PBEsol+SOC predicts that PrCoGe (space group P4/nmm, #129) (remark: doubtful: the cells may be in different spin or electronic states, so their differences needn't come from the stated change) has a magnetic moment of 0.77 μB per atom. r²SCAN gives Sc3Ir2Co (space group Cmmm, #65) a magnetic moment of 0.05 μB per atom. HSE predicts that a (1 1 0)-oriented PdNi4 surface (space group I4/m, #87) (thickness t = 12.0 Å) has a magnetic moment of 0.77 μB per atom. r²SCAN gives spinel MnNi2O4 (remark: doubtful: two programs disagree under PBEsol) a magnetic moment of 1.00 μB per atom. TPSS predicts that vanadium dioxide (space group Cmcm, #63) has a magnetic moment of 0.33 μB per atom. HSE predicts that a (10-10)-oriented FeCoSi surface (space group P-62m, #189) (thickness t = 10.1 Å) (remark: doubtful: the run may have ended in a false, metastable or unconverged electronic or spin state) has a magnetic moment of 1.23 μB per atom. HSE gives a (10-10)-oriented Mg2Eu surface (space group P63/mmc, #194) (thickness t = 16.2 Å) a magnetic moment of 2.53 μB per atom. r²SCAN predicts that a (0 1 0)-oriented Ru3Co2Cu surface (space group Amm2, #38) (thickness t = 6.6 Å) (remark: doubtful) has a magnetic moment of 0.86 μB per atom. GGA-PBEsol predicts that a (1 0 0)-oriented ScMnPt2 surface (space group I4/mmm, #139) (thickness t = 8.2 Å) has a magnetic moment of 1.05 μB per atom. MS1 gives GdNi4As2 (space group P42/mnm, #136) a magnetic moment of 1.07 μB per atom. GGA-PBEsol gives a (1 1 0)-oriented Sc2RuCo surface (space group Fm-3m, #225) (thickness t = 4.4 Å) a magnetic moment of 0.20 μB per atom. r²SCAN predicts that a (1 1 0)-oriented EuHg surface (space group Pm-3m, #221) (thickness t = 8.1 Å) has a magnetic moment of 3.64 μB per atom. HSE predicts that a (001) surface slab of lithium ytterbium oxide (t ≈ 7 Å, outermost Yb atoms replaced with Fe) has a magnetic moment of 0.75 μB per atom. HSE gives a (1 1 0)-oriented Ta2Nb2CrN5 surface (space group I4mm, #107) (thickness t = 4.3 Å) (remark: not the ground state) a magnetic moment of 0.28 μB per atom. r2SCAN+rVV10 predicts that an atomically thin sheet of FePbO3 (space group R-3, #148) (2-layer-thick film) has a magnetic moment of 0.80 μB per atom. GGA-PBEsol gives a (0 0 1)-oriented GdVO3 surface (space group Pnma, #62) (thickness t = 5.3 Å) (remark: not the ground state) a magnetic moment of 1.77 μB per atom. r²SCAN gives CoPd3Ni4 (space group I4/mmm, #139) a magnetic moment of 0.78 μB per atom. HSE06+D3(BJ) predicts that an atomically thin sheet of PbMn2Br6 (space group C2/m, #12) (2-layer-thick film) has a magnetic moment of 1.11 μB per atom. r²SCAN predicts that a (1 1 0)-oriented VCrMnGe surface (space group F-43m, #216) (thickness t = 4.1 Å) (remark: doubtful) has a magnetic moment of 0.97 μB per atom. HSE predicts that a (0 1 0)-oriented CoAl2TeO8 surface (space group Cmmm, #65) (thickness t = 9.5 Å) has a magnetic moment of 0.08 μB per atom. r²SCAN predicts that FeIrCo4 (space group Pmmm, #47) (remark: not the ground state) has a magnetic moment of 1.79 μB per atom. GGA-PBEsol gives a (1 0 0)-oriented Sr2CuCrO3S surface (space group P4/nmm, #129) (thickness t = 7.7 Å) a magnetic moment of 0.38 μB per atom. r²SCAN predicts that a (1 0 0)-oriented DyCu2Si2 surface (space group I4/mmm, #139) (thickness t = 5.9 Å) (remark: doubtful: the cell isn't fully relaxed) has a magnetic moment of 0.96 μB per atom. LDA predicts that a (0 0 1)-oriented alpha-Sr2CrO4 surface (space group I4/mmm, #139) (thickness t = 6.3 Å) has a magnetic moment of 0.26 μB per atom. r²SCAN predicts that the (11-20) surface of Eu2H3Br (space group P-3m1) (4.0 Å film) has a magnetic moment of 2.33 μB per atom. GGA-PBEsol predicts that a (1 0 0)-oriented LaCoSb2 surface (space group P4/nmm, #129) (thickness t = 8.7 Å) has a magnetic moment of 0.09 μB per atom. mBEEF predicts that a (11-20)-oriented SrRuOsO6 surface (space group P312, #149) (thickness t = 10.5 Å) (remark: doubtful) has a magnetic moment of 0.11 μB per atom. r²SCAN predicts that a (10-11)-oriented Rh4Co surface (space group R-3m, #166) (thickness t = 4.6 Å) has a magnetic moment of 1.16 μB per atom. r²SCAN predicts that CoNi (space group C2/m) has a magnetic moment of 1.27 μB per atom. Measurements on CoNi (alloy, Fm-3m) find a saturation moment per atom of 1.235 μB (magnetic induction). r2SCAN+rVV10 predicts that a (1 1 0)-oriented cesium silver iron chloride double perovskite surface (thickness t = 7.1 Å) (remark: not the ground state) has a magnetic moment of 0.50 μB per atom. MS-B86bl gives a (010) film of Ti5TaCo6 (about 12 Å thick ({110} on the underlying cubic axes)) (remark: doubtful) a magnetic moment of 0.31 μB per atom. GGA-PBEsol gives NdH2O2Cl (space group P21/m) a magnetic moment of 0.50 μB per atom.